DFT results

formula, space group, case, functional, remark, result, experimental value
ZrNbCN, No. 99, -3% axial strain in the [001] direction, MACE-MPA-0 (machine-learned potential), -, elastic strain energy 17.57 meV/atom; uniaxial tensile stress (negative in compression) -16.56 GPa, -
In₂AlP₃, No. 119, -, RPBE, -, calculated minimum vertical band gap 1.242 eV, -
RuIrCo, No. 156, -, rSCAN, -, density of electronic states g(E) within roughly 0.4 eV on either side of the Fermi level 1.040 states/eV per atom; maximum local spin moment 1.860 Bohr magnetons, -
Zn₃HgSeTe₃, No. 160, -, PET-OMat-S (machine-learned potential), -, V/N 29.8 Å3/atom, -
Ca₂ZrTiO₆, No. 160, -, rigid-ion Morse (force field), doubtful, V/N 12.6 Å3/atom, -
TaNbO₅, No. 26, -1.5% (001) biaxial strain, PBEsol, doubtful, reciprocal of the direction-averaged inverse hole effective mass 4.587 m₀, -
Li₂TaNbO₆, No. 148, +4.5% shear deformation between [112̄0] and [11̄00], PBE, doubtful, effective mass of electrons 0.62 m₀, -
YSc₂In₃N₆, No. 44, -, r²SCAN, -, V/N 12.6 Å3/atom, -
CsLiSnN₂, No. 115, -0.5% (001) biaxial strain, PBE0@PBE, -, calculated minimum vertical band gap 2.562 eV, -
LuAlO₃, No. 140, -, SevenNet-0+D3(BJ) (machine-learned potential), -, ΔE_f -3.42 eV per atom, -
monoclinic Ba₂BiTaO₆, -, -, MACE-MPA-0+D3(BJ) (machine-learned potential), -, B_0 134 GPa, -
W₂MoO₉, No. 65, +2.25% shear deformation between [001] and [010], PBEsol, -, elastic strain energy 1.363 meV/atom; shear stress 1.294 GPa, -
Cs₂AuMnCl₆, No. 164, -, r²SCAN, -, magnetic moment 0.40 Bohr magnetons per atom, -
ordered Ga₀.₇₅Al₀.₂₅N, No. 156, -1.6% axial strain in the [0001] direction, PBE0@PBE, -, calculated band gap 4.42 eV, "Ga0.75Al0.25N (alloy, P63mc): band gap = 3.95 eV (film, 106 nm, 300 K, spectroscopic ellipsometry)"
Ta2ZnGe, Pmmm, -, PET-OMat-S (machine-learned potential), without LO-TO splitting, top zone-centre optical mode 226 1/cm, -
In₄AlP₂As₃, No. 119, -, PET-OMat-S (machine-learned potential), -, V/N 27.0 Å3/atom, -
MoSeS, No. 164, +2.4% (0001) biaxial strain, GW (G₀W₀@LDA), "doubtful: the step to a band edge, which was taken from another method's bands, may not hold here", calculated band gap 1.06 eV, "MoSeS (P3m1): optical gap = 1.78 eV (film, 1 layer, 0 K, photoluminescence of the neutral exciton)"
Mn₃AlB₆O₁₅, No. 146, -, PBE+U, -, magnetic moment 0.48 Bohr magnetons per atom, -
Zr₂MoRu₃Si₃, No. 38, -, PBEsol, "doubtful: the average over energy may be far from the value at the Fermi level itself, and can even change the other way", density of electronic states g(E) within roughly 0.2 eV on either side of the Fermi level 0.574 states/eV per atom, -
WTaTe₄, No. 187, -, rev-vdW-DF2, -, a-axis lattice constant 3.605 Å; lattice parameter c 13.96 Å; ρ 9.249 g/cm3; mean NN distance 2.770 Å; shortest W nearest-neighbour distance 2.749 Å; longest W bond length in the first coordination shell 2.749 Å, -
RuNiCu, No. 42, at 10 GPa, PBE, -, density of electronic states g(E) within roughly 0.2 eV on either side of the Fermi level 1.342 states/eV per atom; average band velocity magnitude at E_F 2.738 10⁵ m/s, -
TiHfCN, No. 123, -1.6% axial strain in the [001] direction, PBE, -, V/N 11.1 Å3/atom, -
Hf₂Ti₂NbN₅, No. 8, -1% axial strain in the [001] direction, PBE, -, density of electronic states g(E) within roughly 0.2 eV on either side of the Fermi level 0.309 states/eV per atom, -
Sr₄SbNbO₈, No. 12, -, SevenNet-l3i5 (machine-learned potential), -, G_VRH 40.39 GPa; Young's modulus (Voigt–Reuss–Hill average) 103.8 GPa, -
SnCdTe₂, -, ultrathin sheet, PBEsol, -, reciprocal of the direction-averaged inverse hole effective mass 0.779 m₀, -
HfV, No. 187, -, MS2, -, magnetic moment 0.63 Bohr magnetons per atom, -
CsCl-type YZn, -, -, MS2, -, V/N 22.3 Å3/atom, volume = 22.56 Å³/atom (diffraction)
perovskite KZnF3, Pm-3m, -0.75% uniaxial strain along [001], PBEsol, -, V/N 13.2 Å3/atom, unstrained KZnF3 (Pm-3m): volume = 13.29 Å³/atom (diffraction)
ordered GeS₀.₅Te₀.₅, No. 8, -1% (001) biaxial strain, r²SCAN, -, effective mass of electrons 0.24 m₀, -
Ag₄Sn, No. 68, -, MACE-MPA-0 (machine-learned potential), -, ΔE_f 0.10 eV per atom, -
Pt₃ZnO₆, No. 65, -, PBEsol, -, ΔE_f -0.80 eV per atom, -
ordered SnS₁.₅Se₀.₅, No. 156, "+1% biaxial strain in (0001), no Poisson relaxation", PBE+D3(BJ), -, reciprocal of the direction-averaged inverse hole effective mass 0.731 m₀; elastic strain energy 1.950 meV/atom; mean in-plane stress (negative in compression) 1.457 GPa, -